When rock-salt NbC (at 2.5 GPa) is calculated with GGA-PBEsol, the cell volume per atom is 11 Å³/atom. Experiment gives NbC (Fm-3m) at ambient pressure a volume of 11.16 Å³/atom (diffraction).